1. rhombohedral AgAlS₂ [R3m, rhombohedral]: HSE06 hybrid DFT V/N 18.5 Å³ per atom [measured: AgAlS2 (P3m1): volume = 18.14 Å³/atom (diffraction)]
2. tetragonal Sr₃HfSnO₇ [I4mm, tetragonal]: r2SCAN meta-GGA V/N 14.5 Å³ per atom
3. hexagonal Be₂Hf [P6/mmm, hexagonal]: HSE12s computed energy gap 0.00 eV
4. rhombohedral RuCu₃Al₃ [R3m, rhombohedral]: HSE06 hybrid DFT V/N 13.7 Å³ per atom
5. Ti2InN [R3m]: r2SCAN meta-GGA V/N 14.4 Å³ per atom
6. tetragonal V₅Te₂ [I4/mmm, tetragonal]: r2SCAN+D3(BJ) formation energy per atom -0.14 eV atom⁻¹
7. trigonal HgCd₅S₄Te₂ [P3m1, trigonal]: BEEF-vdW (remark: without LO-TO splitting) top zone-centre optical mode 267 cm-1
8. rhombohedral Pt₃Pd₄ [R3, rhombohedral]: HSE06 hybrid DFT formation energy per atom -0.02 eV atom⁻¹
9. trigonal Co₉InSn₂ [P-3m1, trigonal]: MACE-MPA-0 (machine-learned potential) V/N 13.1 Å³ per atom
10. monoclinic Y₃ScGa₂Se₆ [Cm, monoclinic]: HISS computed energy gap 0.00 eV
11. cubic MnNiSn [F-43m, cubic]: PET-OMat-S (machine-learned potential) lowest optical phonon frequency at Γ (imaginary shown as negative) 174.1 cm-1
12. tetragonal Nb₂Ti₂BiSb [I4mm, tetragonal]: r2SCAN-L V/N 20.9 Å³ per atom
13. tetragonal LaPt₂Ge₂ [I4/mmm, tetragonal], fixed UPt₂Ge₂ cell: HSE06 hybrid DFT density of states within about 0.4 eV of the Fermi energy 0.536 states/eV per atom
14. Li3NbO4 [I-43m]: r2SCAN meta-GGA polycrystalline shear modulus in the Voigt-Reuss-Hill approximation 64.73 GPa, modulus of elasticity (Hill average) 161.0 GPa, second-order elastic constant C11 156.9 GPa, second-order elastic constant C12 78.41 GPa, second-order elastic constant C44 90.54 GPa
15. NiO [Fm-3m], -0.8% biaxial strain in the (001) plane: r2SCAN meta-GGA (remark: not the ground state) lowest optical phonon frequency at Γ (imaginary shown as negative) 237.4 cm-1
16. tetragonal Nb₈Ru₃Zn [P4/mmm, tetragonal]: DFT (PBEsol) (remark: without LO-TO splitting) top zone-centre optical mode 252 cm-1
17. Cs2SnF4I2 [I4/mmm]: SCAN computed energy gap 3.27 eV
18. orthorhombic RhSn [Pnma, orthorhombic], (100) plane strained biaxially by -2.4%: r2SCAN meta-GGA density of states within about 0.2 eV of the Fermi energy 0.428 states/eV per atom, strain energy 10.21 meV atom⁻¹, mean in-plane stress σ∥ (positive = tensile) -3.468 GPa
19. triclinic FeCo₃Pd [P1, triclinic], Cm ordering: r2SCAN meta-GGA density of states within about 0.4 eV of the Fermi energy 0.845 states/eV per atom, spin polarization near the Fermi level -69.79 %, largest on-site spin moment 3.049 μB
20. rhombohedral Sc₆TeO₁₂ [R-3, rhombohedral], under an applied pressure of 4 GPa: GW (G₀W₀@PBE) computed energy gap 5.95 eV
21. rhombohedral In₂B₂Al₃Sb₇ [R3m, rhombohedral]: PET-OMat-S (machine-learned potential) second-order elastic constant C44 19.14 GPa, Poisson's ratio (Hill) 0.302, HV (empirical estimate) 3.437 GPa, longitudinal wave speed cL in a polycrystal 4.025 km s⁻¹, transverse wave speed cT in a polycrystalline solid 2.143 km s⁻¹, Debye temperature from elastic constants 233.8 K
22. tetragonal BaAg₂As₂ [I4/mmm, tetragonal], under an applied pressure of 2 GPa: DFT (PBEsol) density of states within about 0.2 eV of the Fermi energy 0.402 states/eV per atom
23. SiC [P3m1], +2% biaxial strain in the (11-20) plane: DFT (PBEsol) electron effective mass 0.35 m_0 [measured: unstrained SiC (α, P63mc): electron mass = 0.6 m_e (averaged effective mass)]
24. orthorhombic Pb₂Si₂CGe₃ [Cmm2, orthorhombic]: DFT (PBEsol) density of states within about 0.2 eV of the Fermi energy 0.365 states/eV per atom
25. trigonal Zr₂HfS₂Se₄ [P3m1, trigonal], (0001) plane strained biaxially by +0.75%: rev-vdW-DF2 computed direct gap Eg,dir 0.905 eV
26. trigonal LaAu₂CdGa₂ [P-3m1, trigonal], uniaxial [0001] strain of -1.5%: mBEEF density of states within about 0.2 eV of the Fermi energy 0.470 states/eV per atom
27. monoclinic La₆SbBi₅ [C2/m, monoclinic], uniaxial [100] strain of +0.75%: vdW-DF density of states within about 0.4 eV of the Fermi energy 0.192 states/eV per atom
28. trigonal FeCo₉Pt₂ [P3m1, trigonal], (11-20) plane strained biaxially by +1%: DFT (PBEsol) a-axis length 2.577 Å, lattice parameter c 24.55 Å, ρ 11.58 g/cc, average nearest-neighbor distance ⟨dNN⟩ 2.453 Å, min. Fe–1NN distance 2.495 Å, longest Fe bond length in the first coordination shell 2.683 Å
29. monoclinic CaPb₃Ge₂O₈ [C2, monoclinic], uniaxial [010] strain of +0.5%: DFT (PBEsol) V/N 15.1 Å³ per atom
30. tetragonal LiIn₃As₂S₂ [P-4m2, tetragonal]: DFT (PBEsol) V/N 25.1 Å³ per atom
31. tetragonal TiNbAu₈Ag₂ [P4/mmm, tetragonal]: PET-OMat-S (machine-learned potential) bulk elastic modulus 128 GPa
32. cubic CsVBr₆ [F-43m, cubic]: rSCAN computed energy gap 0.53 eV